Computed values

## ordered Hf₀.₇₅Ti₀.₂₅Se₂, atomically thin sheet, uniaxial strain ε_yy = +1%, y in-plane and ⊥ shortest lattice vector
HSE results
electron affinity χ: 5.01 eV

## B2 CoFe [Pm-3m], at 3 GPa
EAM (force field) results
average volume per atom: 11.2 Å^3/atom
measured: CoFe (Pm-3m) at ambient pressure: volume = 11.66 Å³/atom (diffraction)

## ordered Ge₀.₂₅Si₀.₇₅ [No. 160], under biaxial strain of +2% in the (0001) plane, other dimensions fixed
Tersoff (force field) results
frequency of the lowest Γ-point optical mode (negative values denote imaginary frequencies): 141.2 cm-1

## Lu₂Si₂O₇ [No. 227], ε_[110] = -1%, uniaxial
r²SCAN results
remark: doubtful
harmonic mean of the directional hole effective masses: 1.350 m_0

## NaCl-type GaN
LDA results
average volume per atom: 9.2 Å^3/atom
measured: GaN (P63mc): volume = 11.52 Å³/atom (diffraction)

## InCuCl₄ [No. 12]
PBE+D3 results
m_e*: 0.60 m_0

## L10 PtCo [No. 123], spin-unpolarized
r²SCAN results
remark: doubtful: it includes the strain energy of another functional's geometry
E − E(FM start): 725.7 meV per Co atom

## Li2CaV2O7 [Cmcm]
PBE+U results
unit-cell parameter a: 17.58 Å
b lattice parameter: 5.335 Å
c: 5.341 Å